| Crystal | Space group | System | Functional | Volume per atom [Å³/atom] | expt. |
|---|---|---|---|---|---|
| δ-AuSn | P6₃/mmc | - | OFR2 | 22.5 | volume = 22.35 Å³/atom (diffraction) |
| tetragonal ordered Zr₀.₅Ti₀.₅AgCuIn | P4̄m2 | - | AM05 | 16.8 | - |
| trigonal CsNaHgF₆ | P3m1 | - | PET-MAD-S 1.6 (machine-learned potential) | 19.0 | - |
| CuAs3O8 | C2/m | - | r2SCAN+rVV10 | 12.4 | - |
| MoPt2Ni2 | C2/m | - | DFT-PBEsol | 13.2 | - |
| hexagonal Cs₂AgAuTe₂ | P6̄m2 | +0.5% strain applied along the [0001] axis | r2SCAN50 | 36.6 | - |
| tetragonal Au₂ZnGeSe₄ | I4̄2m | - | r2SCAN+SOC | 24.5 | - |
| tetragonal CaCo₂BP | I4mm | - | DFT-r2SCAN | 13.4 | - |
| monoclinic Ca₃Tl₃SeS₂Cl₃ | Cm | - | r2SCAN+rVV10 | 28.1 | - |
| chalcopyrite AgGaS₂ | - | - | rSCAN | 21.6 | volume = 21.15 Å³/atom (diffraction) |
| tetragonal YMoGe | P4/nmm | - | r2SCAN+rVV10 | 19.7 | - |
| hexagonal NaYO₂ | P6₃/mmc | -1% strain applied along the [112̄0] axis | DFT-HSE06 | 13.9 | unstrained NaYO2 (C2/c): volume = 13.62 Å³/atom (diffraction) |
| tetragonal Sc₃Pd₂Ni | P4/mmm | -3% strain applied along the [110] axis | DFT (LDA) | 16.0 | - |
| tetragonal Pt₅Au | P4/mmm | ε_biax = -2.4% in the (001) plane | BEEF-vdW | 16.1 | - |
| triclinic SO₂ | P1 | under an applied pressure of 1 GPa | HSE06+D3 | 17.4 | SO2 (Aea2) at ambient pressure: volume = 18.45 Å³/atom (143 K, diffraction) |
| orthorhombic ordered Si₀.₅Sn₀.₅ | Iba2 | - | HSE12s | 24.4 | - |